With RPBE, we obtain for dinickel silicide (No. 62) (isostructural with Co2Si, with b the shortest axis and c the longest) a unit-cell edge length a of 5.073 Å, a b of 3.756 Å and a lattice parameter c of 7.118 Å. As measured, Ni2Si (Pnma) has a = 5.009 Å (powder, X-ray diffraction, on the paper's own axes). With RPBE//rev-vdW-DF2, we obtain for Ti(CH3)Cl3(ads) → Ti(CH2)Cl3(ads) + H(ads) on Al3Ti(110) (Al termination, Cl precoverage 10.0 nm⁻²) (surface cell area 1.4 nm²) (remark: the layer has a lower arrangement that the search missed; the surface itself rearranges; the layer rearranges into a higher form than its reference, and a lower one may exist; may include a further rebuilding of the surface; a lower path may have been missed) a transition-state energy relative to the gas-phase reactant of 3.23 eV. Calculations on Co on Hf's site in HfZrO4 (Pc) (polar orthorhombic phase, Hf and Zr in alternate (001) planes, charge -2, spin 3/2, about C1 symmetry, nucleus: Co with 6 O at 2.08 to 2.28 Å, part of the defect and with the most spin) with r²SCAN on HSE06 geometries (remark: not checked against measurements) yield a ⁵⁹Co nuclear quadrupole coupling constant of -60.9 MHz. With r²SCAN, we obtain for a complex of Si-site B and Si-site Ge (BSi–GeSi) in low quartz (silica) (spin-polarized, total moment 1 μB at charge state -2 and 0 μB at charge state -3, not the lowest-energy structure but a metastable one at charge state -2) (remark: it has rearranged away from the named sites; one charge is never the lowest (negative U); the pair isn't bound at some charges; an unsure charge correction; such values missed their lab check) a 0 K emission peak width (FWHM) for capture of a CBM electron by the -2 charge state of 0.67 eV and a spectral width of the emission at T = 0 K (h⁺ capture, initial q = -3) of 0.59 eV. Calculations on Si-doped GaSb (F-43m, 6.25% of Ga sites substituted, 1.1×10²¹ cm⁻³) (periodic impurity array (q = 0), undoped r2SCAN+rVV10 latt. params., w/o SOC) with HSE06 on r²SCAN geometries (remark: not checked against measurements) yield a penetration of the Fermi level into the rigid conduction band of the undoped host filled with as many electrons of 0.633 eV and a D(EF) for rigid bands of the pure host at matched electron density of 6.3e+21 per eV per cm³. Calculations on interstitial S diffusion in cobalt monosilicide (No. 198) (H2S/H2 atmosphere at 1 bar per gas, treated as a dilute solid solution with no compound precipitation) with r²SCAN+rVV10 + harmonic transition-state theory on rescaled r²SCAN geometries and vibrations (remark: not checked against measurements; the small cell strains the interstitial, raising its energy; the small cell strains the saddle, raising its energy) yield a log10 P (permeability in atoms/m/s, T = 100 °C) of -83.0, a log10 P (permeability in atoms/m/s, T = 400 °C) of -37.7 and a log10 P (permeability in atoms/m/s, T = 800 °C) of -16.7. Calculations on a free-standing (100) nanofilm (thickness 2.93 nm) of hafnium nitride (No. 225) (13 atomic layers thick, [011] transport at 300 K, states projected onto atom-centered spheres) with r²SCAN yield a fraction of the ballistic conductance carried by layer 1 from the top (Hf/N) of 7.1 %, a fraction of the ballistic conductance carried by layer 2 from the top (Hf/N) of 8.7 %, a fraction of the ballistic conductance carried by layer 3 from the top (Hf/N) of 7.2 %, a fraction of the ballistic conductance carried by layer 4 from the top (Hf/N) of 7.8 %, a fraction of the ballistic conductance carried by layer 5 from the top (Hf/N) of 7.7 % and a fraction of the ballistic conductance carried by layer 6 from the top (Hf/N) of 7.4 %. With HSE06, we obtain for a N interstitial (N_{i}) in 2H-aluminum nitride (M_tot = 1 μ_B at q = +2, M_tot = 2 μ_B at q = +1) a mass-weighted lattice relaxation ΔQ between the +2 and +1 charge states of 2.41 amu^½ Å and a peak atomic displacement for the +2/+1 charge-state pair of 0.33 Å.